[HSE] B2 FeCo: net moment = 2.5 μB per atom [experiment: saturation moment per atom 2.35 μB (CsCl type (B2), atomically ordered)]
[TM] Al2Cu3Ti3Ni2 (space group Pm): net moment = 0.1 μB per atom
[PBEsol+SOC] Fe2Si (space group P-3m1): net moment = 0.7 μB per atom
[LDA] PuGe3 (space group Pm-3m) (remark: not the ground state): net moment = 1.2 μB per atom
[r²SCAN] IrFe7 (space group I4/mmm): net moment = 2.4 μB per atom
[GGA-PBEsol] SnCo2Pt5 (space group I4/mmm), lattice fixed to that of Ni5Co2Sn: net moment = 0.5 μB per atom
[LDA] Pd6CoFe (space group P4/mmm), external pressure of 7.5 GPa: net moment = 0.9 μB per atom
[GGA-PBEsol] MnFe3Co3 (space group Fmm2), -1.2% uniaxial strain along [010]: net moment = 2.0 μB per atom
[TPSS] Pd5MnSi (space group P4/mmm), +1.2% (001) biaxial strain: net moment = 0.6 μB per atom
[GGA-PBEsol] Ni5Rh4Ru (space group P3m1), +1.5% (0001) biaxial strain: net moment = 0.4 μB per atom
[r²SCAN] Pt2Ni3Co3 (space group R3m): net moment = 1.1 μB per atom
[r²SCAN] Al4CuCo2 (space group C2/m): net moment = 0.3 μB per atom
[GGA-PBEsol] FeNb5 (space group P4/mmm): net moment = 0.1 μB per atom
[GGA-PBEsol] HfTi2VO8 (space group C222), -0.8% biaxial strain in the (100) plane: net moment = 0.1 μB per atom
[r²SCAN] ZrMn2CSi (space group Cmcm), AFM stacking of FM (100) layers: net moment = 0.0 μB per atom
[vdW-DF2] FeB2 (space group P6/mmm) (remark: doubtful: it relaxed to a cell whose proportions differ from the given one's by over 8%): net moment = 0.2 μB per atom
[r2SCAN+SOC] CrCs2ClBr5 (space group I4mm): net moment = 0.2 μB per atom
[r²SCAN] Fe4PdCo2 (space group I4mm): net moment = 2.1 μB per atom
[r²SCAN] Au9MnTi2 (space group P4/mmm): net moment = 0.7 μB per atom
[r²SCAN] MnLaSb2 (space group P4/nmm): net moment = 0.0 μB per atom
[r²SCAN] Co2FeTi2 (space group Immm) (remark: doubtful): net moment = 0.5 μB per atom
[rVV10+SOC] FeOCl (space group P2/c): net moment = 0.0 μB per atom
[GGA-PBEsol] SnFe5 (space group P-3m1): net moment = 1.9 μB per atom
[SCAN+rVV10] Ta2VScO8 (space group P2), +3% (001) biaxial strain: net moment = 0.2 μB per atom
[MS2] PtVSe4 (space group C2/m): net moment = 0.2 μB per atom
[LDA] Au5Mn2Sb (space group I4/mmm): net moment = 0.0 μB per atom
[PBEsol+SOC] inverse Heusler CoMn2Ge (space group F-43m), (001) in-plane biaxial strain of -2.25%, no out-of-plane cell relaxation: net moment = 0.7 μB per atom [experiment: unstrained CoMn2Ge (F-43m): saturation moment per atom 0.7475 μB (polycrystal, 5 K, SQUID)]
[r2SCAN+rVV10] PbMnSb2O8 (space group Cmmm): net moment = 0.3 μB per atom
[rev-vdW-DF2] CoMo4Nb (space group F-43m) (remark: not the ground state): net moment = 0.3 μB per atom
[GGA-PBEsol] ZrMnO3 (space group R3c), +1.5% (0001) biaxial strain: net moment = 0.0 μB per atom
[GGA-PBEsol] Co2Au2TeO6 (space group C2/m), +3% (010) biaxial strain: net moment = 0.5 μB per atom
[PBEsol+SOC] Na2LiMnH6 (space group P-3m1): net moment = 0.2 μB per atom